First-principles data

Within PBE+D3(BJ), an isolated sheet of GaSbSe₂Te (R3m, rhombohedral) (2-layer-thick film) (remark: doubtful) is found to have an electron work function of 4.13 eV.
Within PBE+D3(BJ), a sheet of WTe2 (Pmn21) (1 layer) is found to have an electron work function of 4.35 eV. In the lab, WTe2 (Pmn21) shows a work function of 4.9 eV ((001) face, laser ARPES).
a (101̄0)-oriented hexagonal NiTe surface (13.8 Å slab) was studied in WC, where its electron work function equals 4.58 eV.
Within PBE+D4, a (110)-oriented AgAlLi₂ surface (F4̄3m, cubic) (4.4 Å slab) is found to have an electron work function of 3.33 eV.
The (001) surface of rock-salt ScSb (Fm-3m) (14.7 Å film) was studied in RPBE, where its electron work function equals 4.20 eV.
The (010) surface of marcasite-type RuSb2 (Pnnm) (6.7 Å film) was studied in DFT (LDA), where its electron work function equals 4.82 eV.
a (001)-oriented MnP-type PtSi surface (5.9 Å slab) was studied in DFT-PBE, where its electron work function equals 4.68 eV. Experiment gives PtSi (Pnma) a work function of 5.4 eV (approximate mid-value of reported values).
Within DFT-PBEsol, the (10-10) surface of ZrN (P63/mmc) (5.5 Å film) is found to have an electron work function of 3.48 eV. As measured, ZrN (Fm-3m) has a work function of 3.9 eV.
Within DFT (LDA), the (110) surface of MnAuZn2 (P4/mmm) (7.8 Å film) is found to have an electron work function of 4.60 eV.
The (110) surface of Ta2NbIr (Fm-3m) (6.8 Å film) was studied in DFT (LDA), where its electron work function equals 4.83 eV.
Within rev-vdW-DF2, an isolated sheet of FMnO (Pnma, orthorhombic) (2-layer-thick film) is found to have an electron work function of 6.72 eV.
Within DFT (LDA), a (100)-oriented MoSi₄W surface (Cmmm, orthorhombic) (9.0 Å slab) is found to have an electron work function of 4.76 eV.
A sheet of CuSnS2 (P4mm) (3 layers) was studied in DFT (LDA) (remark: doubtful), where its electron work function equals 5.84 eV.
The (10-10) surface of hexagonal FeGe (P6/mmm) (14.3 Å film) was studied in DFT-PBE, where its electron work function equals 4.39 eV.
Within DFT-PBEsol, a (112̄0)-oriented MoN₂Ta surface (P3m1, trigonal) (6.1 Å slab) is found to have an electron work function of 3.91 eV.
a (100)-oriented Cu₂Sb₂Sr surface (P4/nmm, tetragonal) (6.9 Å slab) was studied in DFT (r2SCAN), where its electron work function equals 4.20 eV.